Simulation summary

MACE-MPA-0 (machine-learned potential) predicts that Al$_2$Ga$_3$Y (P$\bar{3}$m1, trigonal) has a volume of 19 Å³ per atom. r²SCAN gives Ga$_2$CuLiO$_4$ (P$\bar{6}$m2, hexagonal) a volume of 11 Å³ per atom. PBEsol gives InSbF$_6$ (C2/m, monoclinic) a volume of 18 Å³ per atom. HSE06 predicts that B$_5$N$_2$P$_2$As (I$\bar{4}$m2, tetragonal) (uniaxially strained by -2% along [001]) has a volume of 9 Å³ per atom. PBEsol predicts that Ti2NbGeSi5 (C2) has a volume of 14 Å³ per atom. r²SCAN predicts that Ca$_3$Ba$_2$Ge (R$\bar{3}$m, rhombohedral) has a volume of 40 Å³ per atom. AM05 predicts that stannite copper zinc tin sulfide has a volume of 20 Å³ per atom. When Cu2ZnSnS4 (I-4) is measured, the volume is 20.02 Å³/atom (293 K, diffraction). r²SCAN predicts that TaSi$_3$C$_4$ (P3m1, trigonal) has a volume of 11 Å³ per atom. HISS predicts that Ca$_2$SrF$_6$ (P$\bar{3}$1m, trigonal) has a volume of 17 Å³ per atom. HSE06 predicts that TlCoCl$_3$ (thallium cobalt trichloride) (P6$_3$/mmc, hexagonal) (-2.4% (10$\bar{1}$0) biaxial strain) has a volume of 25 Å³ per atom. r²SCAN gives GaTa$_2$C MAX phase (P6$_3$/mmc, hexagonal) (+1.2% (0001) biaxial strain) a volume of 14 Å³ per atom. PBEsol+D3 gives TePCl (P3m1, trigonal) a volume of 24 Å³ per atom. mBEEF predicts that Rh$_3$YP (I4mm, tetragonal) has a volume of 16 Å³ per atom. rVV10 gives NiGa2S4 (C2/m) (-3% uniaxial strain along [010]) a volume of 20 Å³ per atom. MS0 predicts that Sn$_2$CSi (C2, monoclinic) has a volume of 20 Å³ per atom. PBEsol predicts that thortveitite (scandium pyrosilicate) (P = 3 GPa) has a volume of 11 Å³ per atom. When Sc2Si2O7 (C2/m) at ambient pressure is measured, the volume is 11.47 Å³/atom (diffraction). PBEsol predicts that CdFr$_2$H$_4$ (I4/mmm, tetragonal) has a volume of 20 Å³ per atom. HSE06 predicts that CdAg$_2$GeS$_3$Se (Cm, monoclinic) has a volume of 24 Å³ per atom. LDA predicts that Al$_2$GaPN$_2$ (P3m1, trigonal) has a volume of 13 Å³ per atom. r2SCAN+SOC predicts that Ir2ZnGa (I4/mmm) has a volume of 14 Å³ per atom. PET-OMat-S (machine-learned potential) gives PbCsCO$_3$F (P$\bar{6}$m2, hexagonal) (+1% (0001) biaxial strain) a volume of 19 Å³ per atom. In the lab, unstrained PbCsCO3F (P-6m2) shows a volume of 18.35 Å³/atom (293 K, diffraction). r²SCAN predicts that Nb3Co2Cu (P-3m1) (-1% uniaxial strain along [11-20]) has a volume of 14 Å³ per atom. SevenNet-l3i5 (machine-learned potential) gives MgCaSe$_2$ (R$\bar{3}$m, rhombohedral) a volume of 24 Å³ per atom. optB88-vdW predicts that HfCuIn (P63mc) has a volume of 19 Å³ per atom.